Computed values

GGA-PBE run on (010)-oriented ordered NiGe0.5Si0.5 surface [Pmc21], 11.2 Å film finished: density of states within about 0.2 eV of the Fermi level = 0.503 states/eV per atom
GGA-PBEsol run on C15 ScAl2, Hf-on-Sc substitution, 1 in 8 finished: substitution energy = 0.14 eV
DFT-LDA run on Cr2I2ClBr3, 2D form (remark: doubtful) finished: electron effective mass = 2.31 m_e
r²SCAN run on La4Pb3 [I-43d] finished: lattice constant a = 9.924 Å [measured: a = 9.819 Å (diffraction)]
r²SCAN run on (001)-oriented tin ditelluride surface [Pa-3], 14.9 Å film finished: electron affinity = 3.94 eV
SevenNet-0 (machine-learned potential) run on In3GaPAs3 [Pm], neutral As-site vacancy (site 2 of 3), 32-atom cell, from the pure elements finished: formation energy = 2.04 eV
LAK run on ordered Ge0.5Si0.5S2 [I-4] finished: calculated widest gap near the Fermi level = 2.937 eV, calculated gap between filled and empty levels = 2.937 eV
GGA-PBE run on KLaTi2O6 [Amm2], N substituting for O (site 3 of 3), 1 in 18 finished: lattice constant a = 7.907 Å, lattice constant b = 5.588 Å, lattice constant c = 5.603 Å, mean distance from the doped site to its 2 nearest neighbours = 1.960 Å, change in volume per atom = 0.646 %
PBE+D3(BJ) run on Ti4N4Cl3Br [Fmm2], sheet, 1 layer finished: formation energy = -1.55 eV/atom
HSEsol run on YSc2InN4 [I-4m2] finished: calculated band gap = 1.70 eV
r²SCAN run on Ta2Nb3VN6 [P3m1], O-on-N substitution (site 6 of 6), 5.56% O finished: calculated gap between filled and empty levels = 0.000 eV
GGA-PBEsol run on B3 aluminium phosphide, Zn-on-Al substitution, 1 in 16 finished: lattice constant a = 5.466 Å, mean distance from the doped site to its 4 nearest neighbours = 2.353 Å, change in volume per atom = -0.268 %